Simulation summary

* C2H8ClN5O in P-1, -1.5% uniaxial strain along [001]: r2SCAN+D3(BJ) volume 9 A^3/atom [experiment: unstrained C2H8ClN5O (P-1): volume = 9.67 Å³/atom (120 K, diffraction)]
* In₂Al₅P₄As₃ in R3m, rhombohedral: PBEsol volume 23 A^3/atom
* RbAg2TlSe2 in P-3m1: LDA volume 25 A^3/atom
* ZrPt₇ in Fm3̄m, cubic, uniaxial [111] strain of -3%: PBEsol volume 15 A^3/atom
* C3H3N7O3 in P-1, -0.8% biaxial strain in the (100) plane: r2SCAN+D3(BJ) volume 11 A^3/atom [experiment: unstrained C3H3N7O3 (P-1): volume = 10.86 Å³/atom (150 K, diffraction)]
* NbNiPd in Pmmn, orthorhombic: r2SCAN volume 14 A^3/atom
* HfZrV₆Ge₄ in Amm2, orthorhombic, under biaxial strain of +2.4% in the (001) plane: MACE-MPA-0 (machine-learned potential) volume 16 A^3/atom
* Ca₄Rh₂Au₂CN in I4/mmm, tetragonal: PBEsol volume 19 A^3/atom